We ran GGA-PBEsol on a hafnium oxysulfide(001) slab (space group P213) (11.3 Å film) and found that its electron affinity (EA) is 3.09 eV.

When Rb4HCl3 (space group P4/mmm) is calculated with GGA-PBEsol, the formation energy is -1.53 eV per atom.

We ran r²SCAN on Hf2TiC3 (space group I4/mmm) and found that its lattice parameter along the a axis is 3.223 Å and its lattice constant c is 13.62 Å.

When Sn4Ge2HfSiO16 (space group Fmmm) is calculated with MACE-MPA-0 (machine-learned potential), the bulk modulus B is 189 GPa.

When In3AlP4 (space group P3m1) is calculated with RPBE, the theoretical direct band gap is 1.389 eV. Experimentally, In3AlP4 (alloy, P63mc) has a band gap of 2.05 eV (nanostructure, 300 K, cathodoluminescence).

When the Ge_{As} defect in chalcopyrite magnesium silicon arsenide (1 in 16) is calculated with optB88-vdW, the theoretical largest energy gap near the Fermi level is 0.793 eV and the theoretical energy of the lowest unoccupied state relative to the highest occupied state is 0.146 eV. In experiments on undoped MgSiAs2 (I-42d), the band gap is 1.83 eV.

When a SiGe(001) slab (space group C2/c) (9.6 Å film, hydrogen-capped) is calculated with DFT-LDA (remark: doubtful: it includes the strain energy of another functional's geometry), the excess energy per unit surface area vs. the bulk and free H2 molecules is 0.155 J m-2.

We ran GGA-PBE on MoNbN2 (space group P-6m2) (remark: doubtful) and found that its density of states N(E) averaged over approximately EF ± 0.4 eV is 0.477 states/eV per atom.

When a SnPbSTe(11-20) slab (space group R3m) (4.4 Å film) is calculated with PET-MAD-S 1.6 (machine-learned potential), the surface energy γ is 0.15 J m-2.

When a Pb3SSe2(001) slab (space group Immm) (13.0 Å film) is calculated with r²SCAN, the electron affinity (EA) is 3.65 eV.

When a Heusler InCo2Fe(110) slab (4.2 Å film) is calculated with GGA-PBEsol, the work function φ is 4.63 eV.

When the (111) surface plane of vacancy-ordered double perovskite rubidium hexachloropalladate(IV) (5.7 Å film) is calculated with PET-OMAD-S (machine-learned potential), the surface energy γ is 0.07 J m-2.